First-principles data

Nb2VCN2 (Amm2) | r2SCAN | volume: 10.3 Å³ per atom
ZnCd3Te4 (P-43m) | PBEsol | volume: 32.5 Å³ per atom
W2RuPt (Pmmm) | OFR2 | volume: 14.9 Å³ per atom
NbSn₂PtTe₈ (P2/m) | optPBE-vdW | volume: 31.1 Å³ per atom
TiAlSe (P4/nmm) | PBEsol | volume: 17.0 Å³ per atom
Ca₂ZrGeN₄ (P2/m), under 4 GPa pressure | PBEsol | volume: 12.1 Å³ per atom
B₃As₂Sb (I4̄m2) | WC | volume: 15.0 Å³ per atom
AgCuIn₂Se₂S₂ (P1) | r²SCAN+rVV10+SOC | volume: 24.1 Å³ per atom
ScNi₄Ga (Cmmm) | LDA | volume: 12.5 Å³ per atom
IrZn₆ (Fm3̄m) | r2SCAN | volume: 14.9 Å³ per atom
ZrNi₂Si₂ (I4/mmm) | r2SCAN | volume: 13.6 Å³ per atom [experiment: volume 13.61 Å³/atom (diffraction)]
Mo3Ir (P2/m) | PBEsol | volume: 15.0 Å³ per atom
ZnCo₂In (P4/mmm) | HSE06 | volume: 13.1 Å³ per atom
Lu₄NO₃ (Pm3̄m) | PBEsol | volume: 12.6 Å³ per atom
Au₃Sn₂In (P6̄m2) | LDA | volume: 21.5 Å³ per atom
Cu₂ScAlO₄ (R3̄m), 2:2 superlattice | PET-MAD-S 1.6 (machine-learned potential) | volume: 11.3 Å³ per atom
SrRhGa (P4/nmm), +1.5% equibiaxial strain in (001) | HSE06 | volume: 24.7 Å³ per atom
NbRuPdCu (Pmmm) | SCAN | volume: 14.1 Å³ per atom
Cd₃Zn₃S₂Te₄ (Cm), +0.5% equibiaxial strain in (001) | r2SCAN | volume: 28.7 Å³ per atom
TaNbVN₃ (Cm) | r²SCAN+SOC | volume: 10.1 Å³ per atom
L12 TiPd₃ | PBEsol | volume: 14.4 Å³ per atom [experiment: volume 13.94 Å³/atom (diffraction)]
Mg2Cd2HgTe5 (R3m), at 3 GPa | PBEsol | volume: 31.7 Å³ per atom
CaRu₃B₂ (P6/mmm) | PBEsol | volume: 12.9 Å³ per atom
Sc₄GaAlN₆ (Amm2) | PBEsol | volume: 10.5 Å³ per atom
LaRu₂SiAs (I4mm), under 6 GPa pressure | LDA | volume: 16.8 Å³ per atom
BaAgCuSi (R3m) | MS-B86bl | volume: 23.4 Å³ per atom
PtPdSi₄ (P4/mmm), under 15 GPa pressure | OFR2 | volume: 14.6 Å³ per atom
V₂NiSi (P4/mmm) | PBEsol | volume: 11.9 Å³ per atom
ZrTa₂C₂ (Immm) | PET-MAD-S 1.6 (machine-learned potential) | volume: 13.9 Å³ per atom
SrZrP2O8 (C2/m) | TM | volume: 13.8 Å³ per atom
ScSnIO₆ (P312) | PET-OMat-S (machine-learned potential) | volume: 14.7 Å³ per atom
Pd₃Au (I4/mmm), -2.25% equibiaxial strain in (100) | PBEsol | volume: 15.0 Å³ per atom